DFT results

When tetragonal copper cadmium oxide Cu₂CdO₂ (#116) is calculated with HSE06, the calculated E_g (direct) is 0.94 eV.
When tetragonal WBO₄ (#88) is calculated with r2SCAN+U, the calculated E_g (direct) is 2.96 eV.
When rhombohedral thorium bismuth antimonide Th₃BiSb₃ (#161) is calculated with HSE06, the calculated E_g (direct) is 0.44 eV and the calculated electronic band gap E_g with SOC included is 0.00 eV.
When CuMgFeO4 (Imma) is calculated with r2SCAN+U, the calculated E_g (direct) is 0.74 eV.
We ran HSE06 on rhombohedral gold rhodium oxide AuRhO₂ (#166) and found that its calculated E_g (direct) is 2.52 eV.
When Ca2Mg3CdNiS7 (R3m) is calculated with HSE06, the calculated E_g (direct) is 2.80 eV.
We ran r2SCAN+rVV10 on tetragonal manganese zinc gallium phosphide MnZn₂Ga₂P₄ (#113) and found that its calculated E_g (direct) is 0.83 eV.
We ran r2SCAN+rVV10 on triclinic ScHfC₂N₅ (#2) and found that its calculated E_g (direct) is 1.42 eV.
When tetragonal Mn₃CuLa₄P₃O₄Te (#129) is calculated with HSE06, the calculated E_g (direct) is 1.28 eV.
When Sc2Ti2O7 (C2/m) is calculated with HSE06, the calculated E_g (direct) is 4.38 eV.
We ran r2SCANh on cubic zirconium tungsten nitride Zr₃WN₆ (#206) and found that its calculated E_g (direct) is 1.88 eV, its calculated electronic band gap E_g with SOC included is 1.84 eV, its ρ is 7.25 g/cm³ and its E_hull (compound itself excluded from the hull) is 32 meV/atom.
When orthorhombic cadmium beryllium telluride Cd₃BeTe₄ (#36) is calculated with HSE06, the calculated E_g (direct) is 1.98 eV, the ρ is 5.64 g/cm³ and the E_hull (compound itself excluded from the hull) is 43 meV/atom.
We ran HSE06 on cubic radium bismuth aluminum oxide Ra₂BiAlO₆ (#225) and found that its calculated E_g (direct) is 0.74 eV.
We ran r2SCAN on cubic aluminum nitride AlN (#216) and found that its calculated E_g (direct) is 4.84 eV. When AlN (F-43m) is measured, the smallest direct gap is 5.93 eV (film, spectroscopic ellipsometry).
We ran HSE06 on orthorhombic holmium copper oxide Ho₂CuO₄ (#64) (remark: 4f levels left out) and found that its calculated E_g (direct) is 3.45 eV.
When cubic lithium manganese oxide Li₃MnO₄ (#215) is calculated with r2SCAN+U, the calculated E_g (direct) is 2.22 eV.
When ZnNiSb2O5 (P1) is calculated with r2SCAN+U+rVV10, the calculated E_g (direct) is 2.33 eV.
We ran HSE06 on monoclinic magnesium beryllium oxide Mg₃BeO₄ (#8) and found that its calculated E_g (direct) is 6.13 eV and its ρ is 3.45 g/cm³.
When AlSi3N5 (P21/m) is calculated with r2SCAN, the calculated E_g (direct) is 3.32 eV.
We ran HSE06 on rhombohedral sodium nickel scandium oxide Na₂NiSc₂O₅ (#160) and found that its calculated E_g (direct) is 4.59 eV.
We ran r2SCAN on tetragonal lead copper oxide PbCu₂O₄ (#88) and found that its calculated E_g (direct) is 0.11 eV.
When orthorhombic MgAg₂GeS₄ (#31) is calculated with HSE06, the calculated E_g (direct) is 2.21 eV.
We ran HSE06 on wurtzite BeTe and found that its calculated E_g (direct) is 3.53 eV. As measured, BeTe (F-43m) has a smallest direct gap of 4.2 eV.
We ran r2SCAN+rVV10 on orthorhombic RuTiTeO₇ (#20) and found that its calculated E_g (direct) is 0.70 eV.